| Formula | Space group | Case | lab value | Theory | Remark | Result |
|---|---|---|---|---|---|---|
| TaSTe | - | atomically thin sheet | - | DFT (PBE) | - | lowest optical phonon at the zone centre (negative if imaginary) 113.5 cm⁻¹ |
| rhombohedral ordered AlP0.5Sb0.5 | #160 | pressure: 4 GPa | - | DFT (PBEsol) | - | lowest optical phonon at the zone centre (negative if imaginary) 59.98 cm⁻¹ |
| hexagonal TiMoN2 | #187 | - | - | PET-OMat-S (machine-learned potential) | - | lowest optical phonon at the zone centre (negative if imaginary) 205.5 cm⁻¹ |
| hexagonal KSnPBr2 | #187 | - | - | DFT (PBEsol) | - | lowest optical phonon at the zone centre (negative if imaginary) -227.1 cm⁻¹ |
| L12 LuAl3 | #221 | (001)-plane biaxial strain: +2%, cell clamped out of plane | - | DFT (PBE) | - | lowest optical phonon at the zone centre (negative if imaginary) 158.1 cm⁻¹ |
| tetragonal AgAuO | #123 | pressure: 2.5 GPa | - | revPBE+D3(BJ) | - | lowest optical phonon at the zone centre (negative if imaginary) -25.42 cm⁻¹ |
| theta-Al2O3 | C2/m | -2% uniaxial strain along [001] | unstrained Al2O3 (phase not stated): electronic permittivity = 3.13, refractive index = 1.75 (293 K) | DFT (PBEsol) | - | lowest optical phonon at the zone centre (negative if imaginary) 179.8 cm⁻¹; mean electronic relative permittivity 3.180; long-wavelength refractive index (mean over directions) 1.783 |
| rhombohedral Cu3Zn2O5 | #166 | - | - | MACE-MPA-0 (machine-learned potential) | - | lowest optical phonon at the zone centre (negative if imaginary) -159.9 cm⁻¹ |
| trigonal Al3PAsSb | #156 | under uniaxial strain of +2% in the [11-20] direction | - | DFT (PBE) | - | lowest optical phonon at the zone centre (negative if imaginary) 54.12 cm⁻¹ |
| zinc-blende AlP | F-43m | -1.6% biaxial strain in the (001) plane | - | PBEsol+D3(BJ) | - | lowest optical phonon at the zone centre (negative if imaginary) 452.0 cm⁻¹ |
| trigonal HgZnSeTe | #156 | - | - | Stillinger-Weber (force field) | - | lowest optical phonon at the zone centre (negative if imaginary) 57.67 cm⁻¹ |
| trigonal ordered In0.5Ga0.5N | #156 | - | - | rev-vdW-DF2 | - | lowest optical phonon at the zone centre (negative if imaginary) 103.4 cm⁻¹ |
| Li2CoSe2 | P-4m2 | - | - | MACE-MPA-0 (machine-learned potential) | not the ground state | lowest optical phonon at the zone centre (negative if imaginary) 95.96 cm⁻¹ |
| wurtzite GaN | - | (0001)-plane biaxial strain: +3%, cell clamped out of plane | - | DFT (PBE) | - | lowest optical phonon at the zone centre (negative if imaginary) 136.6 cm⁻¹ |
| rhombohedral K2SrC2O6 | #166 | - | - | MACE-MPA-0 (machine-learned potential) | - | lowest optical phonon at the zone centre (negative if imaginary) 64.00 cm⁻¹ |
| tetragonal HfZrGeSnO8 | #82 | - | - | SevenNet-0+D3(BJ) (machine-learned potential) | - | lowest optical phonon at the zone centre (negative if imaginary) 40.20 cm⁻¹ |
| trigonal ordered CdS0.5Te0.5 | #156 | (0001)-plane biaxial strain: +1% | - | r2SCAN meta-GGA | - | lowest optical phonon at the zone centre (negative if imaginary) 33.68 cm⁻¹ |
| rhombohedral Cr2Se3 | #148 | - | - | MACE-MPA-0 (machine-learned potential) | - | lowest optical phonon at the zone centre (negative if imaginary) 96.62 cm⁻¹ |
| hexagonal NbP | #187 | (10-10)-plane biaxial strain: -2.25%, cell clamped out of plane | - | DFT (PBEsol) | - | lowest optical phonon at the zone centre (negative if imaginary) 387.0 cm⁻¹ |
| orthorhombic PtGe | - | - | - | PET-OMat-S (machine-learned potential) | - | lowest optical phonon at the zone centre (negative if imaginary) 25.28 cm⁻¹ |
| cubic ordered Al0.75In0.25As | #215 | - | - | r2SCAN meta-GGA | - | lowest optical phonon at the zone centre (negative if imaginary) 75.97 cm⁻¹ |
| Fe3Al | Fm-3m | - | - | r2SCAN meta-GGA | doubtful | lowest optical phonon at the zone centre (negative if imaginary) 182.9 cm⁻¹ |
| HfZrO4 | P-4m2 | -1% uniaxial strain along [001] | - | DFT (PBE) | doubtful | lowest optical phonon at the zone centre (negative if imaginary) 76.98 cm⁻¹ |
| tetragonal NaLaSn2O6 | #123 | - | - | DFT (PBEsol) | - | lowest optical phonon at the zone centre (negative if imaginary) -72.18 cm⁻¹ |
| chalcopyrite CuGaSe2 | - | under uniaxial strain of +1% in the [001] direction | - | PBEsol+D3(BJ) | - | lowest optical phonon at the zone centre (negative if imaginary) 55.52 cm⁻¹ |
| Ga4NP3 | P-4m2 | +2.25% shear strain between [100] and [001] | - | r2SCAN meta-GGA | - | lowest optical phonon at the zone centre (negative if imaginary) 89.65 cm⁻¹ |
| Sb2SeTe2 | - | atomically thin sheet | - | DFT (PBE) | - | lowest optical phonon at the zone centre (negative if imaginary) 46.06 cm⁻¹ |
| argutite (GeO2) | - | (001)-plane biaxial strain: -3%, cell clamped out of plane | unstrained GeO2 (P42/mnm): electronic permittivity = 4.4 (along c); unstrained GeO2 (crystalline, 6-coordinated Ge, P42/mnm): refractive index = 2.016 (at 589 nm, mean over crystal directions if anisotropic) | DFT (PBE) | - | lowest optical phonon at the zone centre (negative if imaginary) 129.3 cm⁻¹; mean electronic relative permittivity 4.266; long-wavelength refractive index (mean over directions) 2.065 |
| rhombohedral Co6HgSn | #166 | - | - | SevenNet-l3i5 (machine-learned potential) | - | lowest optical phonon at the zone centre (negative if imaginary) 43.25 cm⁻¹ |
| monoclinic PdNi3Ge2Si2 | #6 | - | - | MACE-MPA-0 (machine-learned potential) | - | lowest optical phonon at the zone centre (negative if imaginary) 103.9 cm⁻¹ |
| orthorhombic WRe7 | #47 | - | - | PET-OMat-S (machine-learned potential) | - | lowest optical phonon at the zone centre (negative if imaginary) 44.38 cm⁻¹ |
| cubic CuInIr4O8 | #216 | - | - | MACE-MPA-0 (machine-learned potential) | - | lowest optical phonon at the zone centre (negative if imaginary) 85.04 cm⁻¹ |